trigonal Ti<sub>3</sub>S<sub>4</sub>Te<sub>2</sub> (No. 164) (-2.25% biaxial strain parallel to (0001)) was studied in r²SCAN+D3(BJ), where its lattice constant a equals 3.431 Å, its lattice constant c equals 18.46 Å, its density equals 4.649 g/cm³, its mean distance to the nearest neighbour equals 2.477 Å, its shortest distance from Ti to its first shell of neighbours equals 2.370 Å and its longest distance from Ti to its first shell of neighbours equals 2.427 Å.

An isolated sheet of CrPS<sub>4</sub> (chromium phosphorus tetrasulfide) was studied in GGA-PBEsol, where its lattice constant a equals 7.163 Å, its lattice constant b equals 10.79 Å, its mean distance to the nearest neighbour equals 2.107 Å and its height between the outermost atoms equals 3.629 Å.

Experiment gives Br (Cmce) a = 6.567, b = 4.468, c = 8.694 Å (5 K, diffraction, on the paper's own axes). Experiment gives Br2 (orthorhombic, Cmce) at ambient pressure a density of 4.2 g/cm³ (0 K). Within HSE06+D3, orthorhombic Br (elemental bromine) (No. 64) (at a pressure of 1 GPa) is found to have a lattice constant a of 6.845 Å, a lattice constant b of 4.275 Å, a lattice constant c of 8.627 Å, a density of 4.205 g/cm³, a mean distance to the nearest neighbour of 2.307 Å and a shortest distance from Br to its first shell of neighbours of 2.307 Å.

Experimentally, RuAl2 (orthorhombic TiSi2 type, Fddd) has a = 8.011, b = 4.716, c = 8.788 Å (ceramic, powder XRD, on the paper's own axes). Experimentally, unstrained RuAl2 (Fddd) has a density of 6.206 g/cm³ (X-ray). Within r²SCAN, orthorhombic RuAl<sub>2</sub> intermetallic (No. 70) (+1% biaxial strain parallel to (001)) is found to have a lattice constant a of 4.754 Å, a lattice constant b of 8.059 Å, a lattice constant c of 8.741 Å, a density of 6.150 g/cm³, a mean distance to the nearest neighbour of 2.566 Å and a shortest distance from Ru to its first shell of neighbours of 2.566 Å.

Within r²SCAN, hexagonal TiZnAl intermetallic (No. 194) (uniaxial strain ε = -2% along [1-100]) is found to have a lattice constant a of 4.192 Å, a lattice constant c of 5.900 Å, a density of 5.125 g/cm³, a mean distance to the nearest neighbour of 2.551 Å, a shortest distance from Zn to its first shell of neighbours of 2.420 Å and a longest distance from Zn to its first shell of neighbours of 2.443 Å.

tetragonal Fe<sub>6</sub>PtPdNi<sub>2</sub> intermetallic (No. 99) was studied in GGA-PBEsol, where its lattice constant a equals 2.649 Å, its lattice constant c equals 17.08 Å, its density equals 10.45 g/cm³ and its mean distance to the nearest neighbour equals 2.496 Å.

Within r²SCAN, monoclinic Sr<sub>3</sub>N<sub>2</sub> (tristrontium dinitride) (No. 12) (uniaxial strain ε = +3% along [100]) is found to have a lattice constant a of 16.42 Å, a lattice constant b of 4.019 Å, a lattice constant c of 9.984 Å, a density of 4.481 g/cm³, a mean distance to the nearest neighbour of 2.567 Å and a shortest distance from N to its first shell of neighbours of 2.529 Å.

tetragonal WFe<sub>3</sub>Ni<sub>4</sub> intermetallic (No. 139) was studied in GGA-PBEsol, where its lattice constant a equals 3.493 Å, its lattice constant c equals 14.58 Å, its density equals 10.94 g/cm³, its mean distance to the nearest neighbour equals 2.470 Å, its shortest distance from W to its first shell of neighbours equals 2.470 Å and its longest distance from W to its first shell of neighbours equals 2.550 Å.

Within HSE, monoclinic HgZnSSe (No. 8) is found to have a lattice constant a of 15.08 Å, a lattice constant b of 4.094 Å, a lattice constant c of 7.131 Å, a density of 6.397 g/cm³, a mean distance to the nearest neighbour of 2.459 Å and a β of the conventional cell of 117.2 °.

orthorhombic HfRuGe (hafnium ruthenium germanide) (No. 62) (+0.5% biaxial strain parallel to (100)) was studied in r²SCAN, where its lattice constant a equals 6.405 Å, its lattice constant b equals 4.157 Å, its lattice constant c equals 7.446 Å, its density equals 11.80 g/cm³, its mean distance to the nearest neighbour equals 2.599 Å and its shortest distance from Ru to its first shell of neighbours equals 2.482 Å.

Within GGA-PBEsol, NiCu (P3m1) (at 2 GPa) is found to have a lattice constant a of 2.468 Å, a lattice constant c of 8.129 Å, a density of 9.469 g/cm³ and a mean distance to the nearest neighbour of 2.451 Å.

tetragonal HfRhIn<sub>5</sub> intermetallic (No. 123) (at a pressure of 0.5 GPa) was studied in r²SCAN, where its lattice constant a equals 4.562 Å, its lattice constant c equals 7.220 Å, its density equals 9.457 g/cm³, its mean distance to the nearest neighbour equals 2.837 Å, its shortest distance from Rh to its first shell of neighbours equals 2.729 Å and its longest distance from Rh to its first shell of neighbours equals 2.729 Å.